| formula | symmetry | system | theory | remark | result | experiment |
|---|---|---|---|---|---|---|
| wurtzite aluminum antimonide | P6_3mc, #186 | -1.5% biaxial strain in the (0001) plane | HSE06@PBE | - | computed minimum direct energy gap 1.821 eV | unstrained AlSb (phase not stated): smallest direct gap = 2.3 eV (0 K, at zone centre) |
| marcasite-type RuAs2 | Pnnm | - | r2SCAN+rVV10 | - | average volume per atom 17 Å³ per atom | volume = 16.61 Å³/atom (diffraction) |
| CsCl-type MgAg | - | - | TPSS | - | DOS within ~0.2 eV of EF 0.291 states/eV per atom; average band velocity magnitude at EF 12.81 10⁵ m/s | - |
| HfO2 | P42/nmc | +3% shear strain between [001] and [100] | PBE | - | computed minimum direct energy gap 4.814 eV | unstrained HfO2 (monoclinic, P21/c): smallest direct gap = 5.61 eV (powder, 300 K, diffuse reflectance) |
| SnBi4Te7 | P-3m1, #164 | - | rev-vdW-DF2 | - | average volume per atom 34 Å³ per atom | - |
| WMoSe4 | - | sheet, +4.5% biaxial strain in its plane | LDA | - | ionization potential (IP) 5.6 eV | - |
| AsAlNP | R3m, #160 | - | LDA | - | heat of formation -0.1 eV per atom | - |
| TaNb3CN3 | Pmm2 | +0.5% uniaxial strain along [001] | PBEsol | - | computed bandgap 0.0 eV | - |
| La2NiZnO6 | R-3, #148 | +1.5% uniaxial strain along [0001] | LDA | - | E(ε) − E(0) 1.732 meV atom⁻¹; longitudinal stress in uniaxial tension (+) or compression (−) 3.294 GPa | - |
| SnGe | Imm2, #44 | -1% biaxial strain in the (010) plane | PBE | - | average volume per atom 30 Å³ per atom | - |
| Hf2SiGeO8 | Pmmm, #47 | - | MACE-MPA-0 (machine-learned potential) | - | Voigt–Reuss–Hill shear modulus 105.0 GPa; VRH-averaged elastic modulus E 269.2 GPa; ν_VRH 0.282; polycrystalline P-wave velocity 6.821 km/s; speed of sound (shear waves, polycrystal) 3.758 km/s; ΘD (elastic) 562.3 K | - |
| WSSe | P-6m2, #187 | P-6m2 order with 7% unlike pairs | optB88-vdW | doubtful: it includes the strain energy of another functional's geometry | total energy minus that of the P-6m2 configuration in which 0% of pairs are unlike -0.702 meV atom⁻¹ | - |